formula, space group, case, theory, atomic volume [Å3/atom], experiment
rhombohedral LaNiCu2 intermetallic, "R3m, #160", -, DFT (r2SCAN), 17.9, -
rhombohedral MgPb3Se3Te, "R3m, #160", -, DFT (r2SCAN), 32.2, -
cubic Cu3In intermetallic, "Pm-3m, #221", -, DFT (r2SCAN), 13.8, -
SiO2, C2221, +3% uniaxial strain along [001], optB88-vdW, 14.7, unstrained SiO2 (C2221): volume = 15.08 Å³/atom (diffraction)
PbCdS2, P3m1, -, r²SCAN+rVV10, 25.1, -
hexagonal La2AgCd3 intermetallic, "P-6m2, #187", under an applied pressure of 1.5 GPa, MACE-MPA-0 (machine-learned potential), 25.8, -
tetragonal Zn2GeSiN4, "I-4, #82", -3% biaxial strain parallel to (001), DFT (r2SCAN), 10.5, -
orthorhombic V2Rh3 intermetallic, "Immm, #71", under an applied pressure of 12 GPa, DFT-LDA, 12.5, -
α-nickel(II) sulfide, "P63/mmc, #194", -, AM05, 12.7, "volume = 13.71 Å³/atom (300 K, diffraction)"
TiPtAg, P4/nmm, -, N12, 16.0, -
monoclinic GeSi3C3Sn, "Cm, #8", -, SevenNet-0 (machine-learned potential), 13.8, -
wurtzite aluminum arsenide, -, +2.4% [0001] uniaxial strain, PET-MAD-S 1.6 (machine-learned potential), 23.3, unstrained AlAs (F-43m): volume = 22.67 Å³/atom (diffraction)
rhombohedral Sr3VPO8, "R3m, #160", under an applied pressure of 10 GPa, DFT (PBEsol), 12.1, -
orthorhombic ordered Si0.5Ge0.5, "Pmma, #51", +1.5% biaxial strain parallel to (010), DFT (PBEsol), 21.8, -
NiIn2, Fm-3m, +2% biaxial strain in the (001) plane, vdW-DF3-opt1, 19.7, -
orthorhombic Sr2BiInS5 (strontium bismuth indium sulfide), "Cmc21, #36", -, DFT (PBEsol), 24.4, -